First-principles data

tetragonal Gd$_2$O$_2$Te [I4/mmm] was studied in r2SCAN, where its largest local spin magnetic moment μ$_{spin}$ equals 6.753 μ_B.
tetragonal CdZnTe$_2$ [P$\bar{4}$m2] was studied in Stillinger-Weber (force field), where its G$_{VRH}$ equals 19.91 GPa, its isotropic Young's modulus in the Voigt–Reuss–Hill (VRH) scheme equals 52.42 GPa, its C11 equals 81.92 GPa, its C12 equals 28.25 GPa, its C13 equals 35.47 GPa and its C33 equals 66.71 GPa.
hexagonal LaVGe$_3$ [P6$_3$/mmc] was studied in MACE-MPA-0 (machine-learned potential), where its heat of formation equals -0.58 eV/atom.
tetragonal BaPd$_2$Bi$_2$ [P4/mmm] was studied in SCAN, where its electronic density of states near the Fermi level (within about 0.2 eV) equals 0.407 states/eV per atom.
Within rigid-ion Morse (force field), tetragonal Ba$_3$SnTi$_2$O$_9$ [P4/mmm] (-1% biaxial strain parallel to (100)) is found to have an E$_{strain}$ of 2.113 meV atom⁻¹ and a ⟨σ$_∥$⟩ (tension positive) of -2.600 GPa.
ScSn2NbO6 [P4/mmm] was studied in LDA, where its theoretical minimum direct band gap equals 1.068 eV.
Experimentally, Si3P4 (P-43m) has a highest zone-centre phonon of 494 cm⁻¹ (nanostructure, infrared absorption). Si3P4 [P31c] was studied in PET-OMat-S (machine-learned potential) (remark: without LO-TO splitting), where its maximum zone-center phonon frequency (no LO-TO splitting) equals 513 cm-1.
A two-dimensional crystal of Pt$_2$SSe$_3$ (+1% equibiaxial in-plane strain) was studied in LDA (remark: doubtful), where its valence band maximum below the vacuum level equals 5.60 eV.